Calculated properties

We ran PBE on Ni3PtRu4 in #123 (at the lattice parameters of Fe4PtNi3) and found that its theoretical energy gap is 0.0 eV.
Experiment gives unstrained Bi2Te3 (R-3m) a band gap of 0.13 eV (298 K). We ran WC on Bi2Te3 in #166 (+0.75% biaxial strain parallel to (0001)) and found that its theoretical energy gap is 0.2 eV.
When TiTaSi4 in #22 is calculated with optB88-vdW, the theoretical energy gap is 0.0 eV.
When ordered Hf0.5Zr0.5O2 in #119 is calculated with r2SCAN, the theoretical energy gap is 4.6 eV.
When YPS4 in #82 (at the lattice parameters of InPS4) is calculated with HSE03, the theoretical energy gap is 2.9 eV.
When SnMg5O6 in #8 is calculated with LDA, the theoretical energy gap is 1.8 eV.
When YAlGaN3 in P3m1 is calculated with LDA, the theoretical energy gap is 0.9 eV.
When Cd2TeSe in P-4m2 (-4.5% biaxial strain in the (001) plane, other dimensions held) is calculated with HSE06, the theoretical energy gap is 1.4 eV.
When SrAl2ZrO6 in P4/mmm (at 8 GPa) is calculated with r2SCAN, the theoretical energy gap is 2.2 eV.
We ran PBEsol on AlBAsSb in #160 and found that its theoretical energy gap is 0.6 eV.
As measured, unstrained GaPO4 (P3121) has a band gap of 7.1 eV. We ran GW (G0W0@PBE) on GaPO4 in #82 (at the lattice parameters of AlPO4) and found that its theoretical energy gap is 7.7 eV.
We ran HSE06@PBE on SnBaO2 in #129 (at the lattice parameters of PbSnO2) and found that its theoretical energy gap is 1.6 eV.
When unstrained ZrBaO3 (perovskite, Pm-3m) is measured, the band gap is 5.0 eV (powder, optical spectroscopy). We ran GW (G0W0@PBEsol) on cubic ZrBaO3 in #221 (at the lattice parameters of SrZrO3) and found that its theoretical energy gap is 4.9 eV.
When HgTlCl3 (Pnma) is measured, the band gap is 2.74 eV (single crystal, 292 K, optical absorption edge). When HgTlCl3 in #221 is calculated with TPSS, the theoretical energy gap is 0.0 eV.
When MoHfO5 in #8 (ordered, space group Cm, 71% unlike pairs) is calculated with PBEsol, the theoretical energy gap is 1.6 eV.
We ran SCAN on Al2BiLaO6 in #155 and found that its theoretical energy gap is 2.9 eV.
We ran PBE on ordered GeSe0.5Te0.5 in #166 (remark: doubtful: the gap is so narrow that the bands may be crossed or inverted) and found that its theoretical energy gap is 0.1 eV.
In experiments on Al2O3 (α, R-3c) at ambient pressure, the band gap is 8.8 eV (direct). We ran GW (G0W0@PBE) on α-Al2O3 in R-3c (at 10 GPa) and found that its theoretical energy gap is 9.4 eV.
We ran PBE0 on ordered Sc0.5In0.5N in #156 and found that its theoretical energy gap is 3.0 eV.
Experimentally, unstrained SiC (2H, P63mc) has a band gap of 3.3 eV. When 2H-SiC in P63mc (-1% biaxial strain in the (0001) plane) is calculated with GFN1-xTB (tight binding), the theoretical energy gap is 2.6 eV.
We ran r2SCAN on Pt4GeV in #187 (+1.2% biaxial strain parallel to (0001)) and found that its theoretical energy gap is 0.0 eV.
When a sheet of BiInBr6 is calculated with GLLB-SC, the theoretical energy gap is 4.7 eV.
In experiments on Si0.5Ge0.5 (alloy, amorphous), the optical gap is 1.45 eV (film, hydrogenated a-Si,Ge:H, about 50 at.% Ge, glow discharge, Tauc plot). We ran GW (G0W0@PBE) on ordered Si0.5Ge0.5 in #166 and found that its theoretical energy gap is 0.9 eV.
When Hg6ZrMg in #187 is calculated with PBE, the theoretical energy gap is 0.0 eV.
We ran PBE0@PBE on Zn3S2Se in Cm and found that its theoretical energy gap is 3.6 eV.
When NiC3P4 in #121 is calculated with LDA, the theoretical energy gap is 0.0 eV.
We ran PBE0@PBE on GaAlB2P4 in #111 and found that its theoretical energy gap is 2.1 eV.
When YScGaN3 in Imm2 (-1.5% biaxial strain in the (001) plane) is calculated with PBEsol, the theoretical energy gap is 0.7 eV.
When GeSi5 in I-4m2 (at 4 GPa) is calculated with PBEsol+SOC, the theoretical energy gap is 0.3 eV.
We ran PBEsol on rutile CrO2 (uniaxial strain ε = +0.5% along [001]) and found that its theoretical energy gap is 0.0 eV.
When NiPdTi2Si4 in #6 (under an applied pressure of 3 GPa) is calculated with PBE, the theoretical energy gap is 0.0 eV.
When PdCoGeSi in #31 is calculated with LDA, the theoretical energy gap is 0.0 eV.